Be4Se3S in P-43m (-3% biaxial strain in the (111) plane, other dimensions held) was studied in GLLB-SC, where its calculated band gap equals 3.81 eV.

Within PBE, GeSi5 in C2/m (-1% uniaxial strain along [001]) is found to have a calculated band gap of 0.36 eV.

Within mBJ, alpha-LiAlO2 in R-3m is found to have a calculated band gap of 8.70 eV.

ordered Sn0.5Ge0.5Se0.875Te0.125 in Pm (+3% [100] uniaxial strain) was studied in rVV10, where its calculated band gap equals 0.72 eV.

When unstrained ZrO2 (P21/c) is measured, the band gap is 5.5 eV. monoclinic ZrO2 in P21/c (-1.5% (001) biaxial strain) was studied in PBE, where its calculated band gap equals 3.73 eV.

Within HSE06, VPt2Se6 in C2/m is found to have a calculated band gap of 0.00 eV.

As measured, GaN (F-43m) has a band gap of 3.3 eV (cubic). Within B3PW91, beta-GaN is found to have a calculated band gap of 2.99 eV.

In the lab, unstrained CdTe (cubic, F-43m) shows a band gap of 1.45 eV. Within SCAN, CdTe (+2.4% (001) biaxial strain) is found to have a calculated band gap of 0.85 eV.

TaNbO5 in Pm (-3% [001] uniaxial strain) was studied in PBE, where its calculated band gap equals 2.01 eV.

In2GeSiO7 in Cm (+4.5% shear strain between [001] and [010]) was studied in PBE, where its calculated band gap equals 2.58 eV.

ordered PdGe0.25Si0.75 in R3 (keeping the Co4GeSi3 lattice) was studied in PBEsol, where its calculated band gap equals 0.00 eV.

As measured, unstrained PbS0.5Se0.5 (alloy, Fm-3m) has a band gap of 0.33 eV (300 K). Within PBE, ordered PbS0.5Se0.5 in Pmm2 (+1% [010] uniaxial strain) is found to have a calculated band gap of 0.49 eV.

Ga2AlP3 in I-4m2 was studied in GW (G0W0 from PBEsol), where its calculated band gap equals 2.17 eV.

CoNiAl2 in Fm-3m was studied in r2SCAN, where its calculated band gap equals 0.00 eV.

Within PBE, Au3Cl2Br in I4/mmm is found to have a calculated band gap of 0.00 eV.

Within r2SCAN, CrVS4 in P-6m2 (applied [11-20]–[0001] shear of +6.75%) is found to have a calculated band gap of 0.00 eV.

Ruddlesden-Popper Ba2SnO4 in I4/mmm (-3.6% (001) biaxial strain) was studied in GLLB-SC, where its calculated band gap equals 5.25 eV.

ordered In0.25Ga0.25Al0.5Sb in Cm was studied in GW (G0W0 from PBEsol), where its calculated band gap equals 0.94 eV.

Within HSEsol, ScInO3 in R3c (+0.5% (10-10) biaxial strain) is found to have a calculated band gap of 4.30 eV.

Within GW (G0W0 from PBE), Ga2AlP2As in P3m1 (keeping the In2AlP2As lattice) is found to have a calculated band gap of 0.53 eV.

Measurements on TaO2 (P42/mnm) find a band gap of 0.3 eV (film, spectroscopic ellipsometry). Within r2SCAN, TaO2 in I41/amd (pressurized to 6 GPa) is found to have a calculated band gap of 0.00 eV.

Within HSE06+D3(BJ)-ATM, ordered Y3In0.5Al0.5N4 in C2/m (-0.75% [100] uniaxial strain) is found to have a calculated band gap of 1.64 eV.

CuZn3O4 in C2/m (under biaxial strain of -1.5% in the (001) plane, other dimensions fixed) was studied in PBE, where its calculated band gap equals 0.96 eV.

Within HSE06@PBE, Li2CaGeO4 in I-42m (-1% biaxial strain in the (001) plane) is found to have a calculated band gap of 6.20 eV.